{"compound": "BBrO3Pb2", "space_group": "#150", "method": "vdW-DF3-opt2", "hole effective mass (harmonic mean over directions) [mₑ]": 1.083}
{"compound": "C3H3IO2", "space_group": "#64", "system": "under 1.5 GPa pressure", "method": "vdW-DF-cx", "average electron effective mass [mₑ]": 1.95}
{"compound": "Co4MnTi", "space_group": "#216", "system": "(001)-plane biaxial strain: -1.5%", "method": "DFT-PBEsol", "magnetic moment [μB/atom]": 1.27}
{"compound": "B19 MoRh", "system": "ε_[100] = -1.2%, uniaxial", "method": "vdW-DF-cx", "N(E) within ~0.2 eV of EF [states/eV per atom]": 0.815, "average vF [10⁵ m/s]": 4.914}
{"compound": "AlMnNbPt", "space_group": "#216", "method": "RPA@PBEsol", "remark": "doubtful: it includes the strain energy of another functional's geometry", "E_f [eV/atom]": -0.40}
{"compound": "SrMg2Au2In2", "space_group": "R-3m", "method": "rMS-RPBEl", "N(E) within ~0.2 eV of EF [states/eV per atom]": 0.407}
{"compound": "orthorhombic AgAlO2", "system": "ε_[010] = +0.5%, uniaxial", "method": "DFT-r2SCAN", "mean atomic volume [Å3/atom]": 12.7, "observed": "unstrained AgAlO2 (Pna21): volume = 12.73 Å³/atom (diffraction)"}
{"compound": "InSc3N4", "space_group": "R3m", "system": "+2.4% biaxial strain in the (0001) plane", "method": "DFT-PBEsol", "average electron effective mass [mₑ]": 0.29}
{"compound": "Al3Ni2Y3Zn", "space_group": "#189", "method": "DFT-r2SCAN", "E_f [eV/atom]": -0.55}
{"compound": "C4Hf5N", "space_group": "#71", "method": "BLYP", "remark": "doubtful: it includes the strain energy of another functional's geometry", "E_f [eV/atom]": -1.23}
{"compound": "Cd2HgMgS4", "space_group": "#121", "system": "ε_[100] = +0.8%, uniaxial", "method": "revTPSS", "average electron effective mass [mₑ]": 0.16}
{"compound": "CuIn2AsSe2", "space_group": "I-4m2", "method": "r²SCAN-L", "E_f [eV/atom]": -0.45}